formula  space group  case  functional  remark  result  expt.
triclinic ordered Si0.375Ge0.625O2  P1  P = 1.5 GPa  PBEsol+D3(BJ)  -  theoretical minimum direct energy gap 4.162 eV  -
cubic ordered Zr0.75Ti0.25O2  P-43m  (001) biaxial strain, ε = -1.2%  DFT-PBEsol  -  E_strained − E_unstrained 4.582 meV/atom; mean biaxial stress (tension positive) -5.479 GPa  -
Cd6SnS3Se4  Cm  -1% biaxial strain in the (001) plane  DFT-PBEsol  -  atomic volume 21 Å³ per atom  -
monoclinic SrLaAsSe  P2/m  -  PET-MAD-S 1.6+D3(BJ) (machine-learned potential)  -  energy relative to the R3m ordering 21.43 meV/atom  -
Cu3CaTe4  P-43m  -  DFT-HSE06  -  density of states N(E) averaged over approximately EF ± 0.2 eV 0.594 states/eV per atom  -
trigonal ordered Hf0.25Zr0.75S1.5Se0.5  P3m1  -  r2SCAN+rVV10  -  atomic volume 24 Å³ per atom  -
triclinic C24H18N6  P-1  (010) biaxial strain, ε = +2.4%  HSE06+D3  -  distance from hydrogen to the furthest atom in its first coordination sphere 1.093 Å  -
TaFeSb  P63mc  -  DFT-HSE06  -  theoretical band gap 0.3 eV  TaFeSb (F-43m): band gap = 0.53 eV (room-temperature FTIR reflectance)
monoclinic Ca5B3O9F  Cm  shear strain of +4.5% between the [100] and [010] directions  DFT-PBEsol  -  effective mass of electrons 0.57 m_e  -
tetragonal Lu2Sc3Ga2N7  I4mm  -  DFT-r2SCAN  -  E_form -1.5 eV per atom  -
C14H4Br10  P-1  at 2 GPa  r2SCAN+D3(BJ)  -  atomic volume 16 Å³ per atom  C14H4Br10 (P-1) at ambient pressure: volume = 17.65 Å³/atom (273 K, diffraction)
SnClI3  P63mc  -  r2SCAN-L  doubtful: it includes the strain energy of another functional's geometry  E_form -0.7 eV per atom  -
tetragonal SrTa2O6  P4/mmm  (001) biaxial strain, ε = +2%  DFT-r2SCAN  -  median ħω of optical transitions 6.763 eV; E_strained − E_unstrained 14.65 meV/atom; mean biaxial stress (tension positive) 8.536 GPa  -
pyrochlore Ca2Ta2O7  -  (001) biaxial strain, ε = -1%  PET-OMAD-S (machine-learned potential)  -  atomic volume 13 Å³ per atom  unstrained Ca2Ta2O7 (Fd-3m): volume = 12.67 Å³/atom (diffraction)
tetragonal Sr4Zr3O10  I4/mmm  uniaxial strain ∥ [110]: +2%, transverse dimensions constant  DFT-PBEsol  -  E_strained − E_unstrained 4.078 meV/atom; σ (uniaxial, tension positive) 4.733 GPa  -
hexagonal BaAu2  P6/mmm  -  OFR2  -  E_form -0.8 eV per atom  -